Calculated properties

[Stillinger-Weber (force field)] Hg₆S₃Se₂Te in P31m: volume = 27 Å3/atom
[HSE] InGa3NAs3 in Cm: volume = 21 Å3/atom
[r²SCAN] Cu₂PbSSeTe in P2₁: volume = 25 Å3/atom
[MACE-MPA-0 (machine-learned potential)] CuGa₃In₂O₆ in C2/m, -1.5% (001) biaxial strain: volume = 12 Å3/atom
[Stillinger-Weber (force field)] CdZn4Se2Te3 in R3m: volume = 27 Å3/atom
[DFT-LDA] magnesium boron nitride in P4/mmm, at 5 GPa: volume = 10 Å3/atom [observed: Mg3BN3 (P63/mmc) at ambient pressure: volume = 12.46 Å³/atom (diffraction)]
[DFT-LDA] WPt3 in I4/mmm: volume = 15 Å3/atom
[PBE0] YTlGeI6 in P312: volume = 45 Å3/atom
[GGA-PBEsol] As₃Ga₄In₂Sb₃ in P3m1: volume = 27 Å3/atom
[GFN1-xTB (tight binding)] Ti2V3C4 in C2/m, at 4 GPa: volume = 10 Å3/atom
[r²SCAN] InAlGa2As4 in Amm2: volume = 24 Å3/atom
[rigid-ion Morse (force field)] MgZnO2 in P3m1, +1% biaxial strain in the (0001) plane: volume = 12 Å3/atom
[GGA-PBEsol] MnNiPtSc in F4̄3m: volume = 15 Å3/atom
[HSE] Ga₃In₂N₅ in I4̄m2, at 2 GPa: volume = 13 Å3/atom
[HISS] Sn5Ge2Si3 in Imm2: volume = 27 Å3/atom
[GGA-PBEsol] CaGe₂PdPt in I4̄m2: volume = 18 Å3/atom